Calculated properties

DFT-PBEsol predicts that cubic ordered Ru2Al0.5Ga0.5O4 in F-43m has a volume of 10.6 Å³/atom.

DFT-PBEsol gives tetragonal Cs2AgSbCl6 in I4/mmm a volume of 29.5 Å³/atom. When Cs2AgSbCl6 (Fm-3m) is measured, the volume is 30.32 Å³/atom (213 K, diffraction).

DFT-PBEsol predicts that orthorhombic Ni3B in Pnma (+2.4% uniaxial strain along [010]) has a volume of 9.2 Å³/atom. In experiments on unstrained Ni3B (Pnma), the volume is 9.48 Å³/atom (293 K, diffraction).

MACE-MPA-0 (machine-learned potential) gives SnSi3Ge4 in P1 (Cm order with 42% unlike pairs) a volume of 23.4 Å³/atom.

DFT-PBE gives InCuSe in Cmme a volume of 32.5 Å³/atom. Experiment gives InCuSe (F-43m) a volume of 16.16 Å³/atom (diffraction).

r2SCAN+rVV10 gives SnWS2Se2 in P3m1 a volume of 21.9 Å³/atom.

MACE-MPA-0 (machine-learned potential) predicts that cubic VO2 in Fm-3m has a volume of 9.2 Å³/atom. Measurements on VO2 (P21/c) find a volume of 9.79 Å³/atom (diffraction).

PBE+D3(BJ) predicts that rhombohedral MgCd3Zn3Se7 in R3m has a volume of 25.7 Å³/atom.